Computed values

Within hybrid DFT (HSE06), cubic Sc$_{6}$MgZnO$_{2}$ in Fm-3m (under biaxial strain of -0.8% in the (110) plane) is found to have a density of states within about 0.2 eV of the Fermi level of 0.405 states/eV per atom, an energy relative to the unstrained cell of 1.577 meV/atom and a mean in-plane stress, positive in tension of -1.890 GPa. Within DFT (r2SCAN), rhombohedral Ba$_{6}$MoWO$_{12}$ in R-3 (under biaxial strain of -1% in the (10-10) plane) (remark: doubtful) is found to have a hole mass (harmonic mean over directions) of 3.895 m_e. In the lab, UGa (Cmcm) shows a volume of 21.03 Å³/atom (diffraction). Within MACE-MPA-0 (machine-learned potential), orthorhombic UGa in Cmmm (initial space group Cmmm) is found to have a volume of 19.9 Å³ per atom. Within DFT (r2SCAN), hexagonal MnAl$_{6}$Ge$_{2}$ in P-62m is found to have an elastic constant C33 of 137.2 GPa, an elastic constant C44 of 55.34 GPa, a Poisson's ratio (Hill average) of 0.269, a longitudinal speed of sound in a polycrystal of 6.221 km/s, a transverse speed of sound in a polycrystal of 3.496 km/s and an elastic Debye temperature of 461.9 K. Cu2ZnGeTe4 in Ama2 (+0.75% uniaxial strain along [010]) was studied in SG4, where its volume equals 26.6 Å³ per atom. rhombohedral NaBrF$_{2}$ in R-3m (under biaxial strain of -1.2% in the (0001) plane) was studied in HSE06+BSE, where its binding energy of the lowest direct exciton equals 2.573 eV. Within DFT (r2SCAN), tetragonal Mg$_{2}$HfGa in P4/mmm is found to have a calculated band gap of 0.00 eV. tetragonal Na$_{2}$SrSnSe$_{4}$ in I-42m was studied in evGW@r²SCAN, where its calculated smallest direct gap equals 3.967 eV. trigonal Ta$_{2}$Sn$_{3}$Te$_{10}$ in P-3m1 was studied in vdW-DF3-opt1, where its density of states within about 0.4 eV of the Fermi level equals 0.584 states/eV per atom. Within DFT (r2SCAN), CsKIn2F6 in R3 (+1.6% biaxial strain in the (10-10) plane) (remark: doubtful) is found to have a mean electron effective mass of 0.88 electron masses. CsZnBiBr6 in P-31c was studied in DD-RSH-CAM, where its calculated smallest direct gap equals 5.624 eV. Within DFT (PBEsol), rhombohedral Hf$_{4}$C$_{3}$O in R-3m is found to have a lowest optical phonon at the zone centre (negative if imaginary) of 75.46 cm⁻¹. Within r²SCAN-L, orthorhombic Nb$_{3}$W in Immm is found to have a density of states within about 0.2 eV of the Fermi level of 1.076 states/eV per atom and a mean Fermi velocity of 4.716 10⁵ m/s. orthorhombic SnSiO$_{3}$ in Cmcm was studied in DFT (r2SCAN), where its volume equals 11.7 Å³ per atom. hexagonal ReSTe in P-6m2 was studied in rev-vdW-DF2, where its formation energy equals -0.05 eV per atom. cubic MgMo$_{5}$Se$_{8}$ in F-43m was studied in MVS (remark: doubtful: the gap is so narrow that the bands may be inverted), where its hole mass (harmonic mean over directions) equals 2.080 m_e.